DFT results

* cubic BaZrO₃, lattice parameters set to SrZrO₃ values: DFT (PBE) computed band gap 3.24 eV [experiment: unstrained BaZrO3 (cubic perovskite, Pm-3m): band gap 5.3 eV]
* ordered Ta₀.₂₅Nb₀.₇₅Se₂ (space group P2/m, No. 10): SevenNet-l3i5 (machine-learned potential) lowest optical phonon at the zone centre (negative if imaginary) 50.44 cm⁻¹
* rhombohedral Sb (space group R3̄m, No. 166), ε_biax = +2% in the (0001) plane, all other strains zero: DFT (PBE) (remark: doubtful) density of states within about 0.2 eV of the Fermi level 0.059 states/eV per atom
* TlPbI₃ (space group Pm3̄m, No. 221): GW (G₀W₀@PBE) computed smallest direct gap 1.946 eV [experiment: TlPbI3 (Cmcm): band gap 2.17 eV (single crystal, UV-vis-IR absorption spectroscopy)]
* TaNbCo6 (space group P-6m2): DFT (PBE) density of states within about 0.2 eV of the Fermi level 0.950 states/eV per atom
* Y₃GeN₃O₂ (space group Fmm2, No. 42), -0.75% isotropic strain within the (001) plane: r2SCAN meta-GGA computed smallest direct gap 2.884 eV
* VTaO₄ (space group I4̄m2, No. 119), alternating spin-up and spin-down (101) planes: DFT (PBEsol) magnetic moment 0.00 μB/atom
* HfTiVN₃ (space group I4mm, No. 107), -1.2% isotropic strain within the (001) plane: DFT (PBEsol) volume 9.7 Å³/atom